First-principles data

At the M06-2X level, Ge3SiO8 (R-3) shows a theoretical minimum direct band gap of 8.071 eV. According to HSE06, rhombohedral InC₃O₆H₃ (R3m, No. 160) has a theoretical minimum direct band gap of 4.863 eV. According to HSE06, bixbyite In₂O₃ (Ia3̄, No. 206) (+3% equibiaxial strain in (111), other strain components zero) has a theoretical minimum direct band gap of 2.236 eV. In the lab, unstrained In2O3 (cubic, Ia-3) shows a band gap of 2.8 eV. According to HSE06, orthorhombic In₂GaSb₃ (Imm2, No. 44) has a theoretical minimum direct band gap of 0.336 eV. At the LDA level, B5P3Sb2 (R3m) (+3% biaxial strain in the (0001) plane, other dimensions held) shows a theoretical minimum direct band gap of 0.879 eV. At the r²SCAN+D3(BJ)-ATM level, orthorhombic BeCd₂Te₃ (Cmc2₁, No. 36) shows a theoretical minimum direct band gap of 1.969 eV. At the rMS-RPBEl level, monoclinic LuInF₄ (C2/c, No. 15) shows a theoretical minimum direct band gap of 3.015 eV. At the HSE06 level, trigonal InGaAlN₃ (P3m1, No. 156) (+1% uniaxial deformation along [0001]) shows a theoretical minimum direct band gap of 1.863 eV. At the HSE06 level, Li4Sr3SnGeN6 (Cm) shows a theoretical minimum direct band gap of 3.094 eV. According to r2SCAN, monoclinic Al₄N₃P (Pm, No. 6) (ε_biax = -1.5% in the (001) plane) has a theoretical minimum direct band gap of 0.946 eV. According to RS-DDH, tetragonal Ba₃Ti₂O₇ (I4/mmm, No. 139) has a theoretical minimum direct band gap of 3.759 eV. At the BLYP+D3 level, tetragonal Cs₂PoI₆ (I4/m, No. 87) (+4.5% equibiaxial strain in (001), other strain components zero) (remark: doubtful) shows a theoretical minimum direct band gap of 1.537 eV. At the HSE06 level, ZnSiSb2 (Pna21) shows a theoretical minimum direct band gap of 1.028 eV. According to HSE06, orthorhombic BeZnSe₂ (Pmc2₁, No. 26) has a theoretical minimum direct band gap of 3.444 eV. According to HSE06, Sr2Sb2O7 (Imma) (-2.4% biaxial strain in the (001) plane) has a theoretical minimum direct band gap of 3.992 eV. At the r2SCAN level, In2Ga2AlP5 (I-4m2) (on the lattice of In2Ga2AlAs5) shows a theoretical minimum direct band gap of 1.091 eV. At the HSE06 level, Cd2Zn5Te7 (R3m) shows a theoretical minimum direct band gap of 1.807 eV. According to r²SCAN-L, tetragonal BaAg₂S₂ (I4/mmm, No. 139) has a theoretical minimum direct band gap of 1.335 eV. According to TASK, trigonal Mg₄HgZnTe₆ (P3m1, No. 156) (cell parameters taken from Cd₄HgZnTe₆) has a theoretical minimum direct band gap of 1.461 eV. At the PBEsol+D3 level, CuInTe2 (I-42d) (-1.5% biaxial strain in the (110) plane, other dimensions held) shows a theoretical minimum direct band gap of 0.240 eV. In experiments on unstrained CuInTe2 (I-42d), the band gap is 1.06 eV. According to DD-r²SCANH, rhombohedral ordered Cd₀.₂₅Hg₀.₂₅Zn₀.₅S (R3m, No. 160) (-4.5% strain along the [112̄0] axis, no transverse cell relaxation) has a theoretical minimum direct band gap of 1.954 eV. At the r2SCAN level, cubic VMnAl₂ (F4̄3m, No. 216) (-3% strain along the [110] axis, no transverse cell relaxation) shows a theoretical minimum direct band gap of 0.563 eV. At the mBEEF level, trigonal SnS (P3m1, No. 156) (ε_biax = +0.75% in the (0001) plane) shows a theoretical minimum direct band gap of 1.655 eV. In the lab, unstrained SnS (α, orthorhombic) shows a smallest direct gap of 1.3 eV. According to r²SCAN+SOC, triclinic LiAgIn₂Se₃Te (P1, No. 1) has a theoretical minimum direct band gap of 1.115 eV.